First-principles data

formula	space group	system	method	remark	result	lab value
MoF3	R-3c, rhombohedral	-	HSE06@PBE	-	calculated widest gap near the Fermi level 3.821 eV; calculated gap between filled and empty levels 3.821 eV; largest spin moment on one atom 2.346 μB	ordered moment 3 μB (distorted ReO3 type, for Mo)
CSi5	I-4m2, tetragonal	-	PBEsol	-	lattice constant a 3.569 Å; lattice constant c 15.41 Å; density 2.579 g/cm³; mean distance to the nearest neighbour 2.161 Å; mean distance from C to its 4 nearest neighbours 2.037 Å	-
ordered Sn1.5Ge1.5H	-	2D sheet, F substitution at the outermost H sites	PBEsol	-	mean distance to the nearest neighbour 2.203 Å; height between the outermost atoms 12.97 Å; distance from a replaced site to the nearest atom of the rest of the film 1.766 Å	-
In2AlPAs2	Cm	(010) surface, 8.4 Å film	PBE0@PBE	-	calculated band gap 2.55 eV	-
ordered Sb2Se0.5Te2.5	C2/m, monoclinic	-	MS2	doubtful: it includes the strain energy of another functional's geometry	formation energy -0.13 eV/atom	-
tetragonal AgNbO3	-	-	LDA	-	formation energy -2.21 eV/atom	-
MnP-type CrP	-	-	PBE	-	volume 12.1 Å³/atom	volume 12.47 Å³/atom (diffraction)
ordered Ge0.25Si0.75O2	C2, monoclinic	neutral Cu interstitial (Cu_i), 24-atom simulation cell	PBE+D3	-	calculated widest gap near the Fermi level 1.792 eV; calculated gap between filled and empty levels 0.400 eV	-
In6AlAs7	P1	neutral As vacancy (site 2 of 7), 28-atom cell, from the pure elements	r2SCAN	-	formation energy 2.78 eV	-
W2Cr2CN	P4mm, tetragonal	neutral W vacancy (V_W) (next to 4 C and 1 N), relative to the pure elements, supercell of 24 atoms	PBE	-	formation energy 2.04 eV	-
ordered HfSn0.5Si0.5O4	I-4m2, tetragonal	vanadium at the Hf position (4-fold site), site fraction 1/4	r2SCAN	-	net spin moment of the cell 1 μB; largest spin moment on one atom 1.112 μB	-
MoSe2	-	2D sheet	r2SCAN	-	ionization energy 5.51 eV	-
InAs(1 1 0)	-	8.6 Å thick	HSE06	-	calculated band gap 1.53 eV	bulk InAs (sphalerite, F-43m): band gap 0.36 eV (at Γ)
Li2SbAsO6	R3, rhombohedral	-	LDA	doubtful: it includes the strain energy of another functional's geometry	energy of mixing from LiAsO3 and LiSbO3 in the R-3 structure 8.794 meV/atom	-
SnGeSb2Se2Te3(0 1 0)	Cm, monoclinic	5.9 Å thick	PBEsol	-	mean distance to the nearest neighbour 2.686 Å; distance between the film's outermost nuclei 3.580 Å; shortest distance between two atoms 2.550 Å	-
PdSeS	Pca21	-	r2SCAN	doubtful: it includes the strain energy of another functional's geometry	formation energy -0.32 eV/atom	-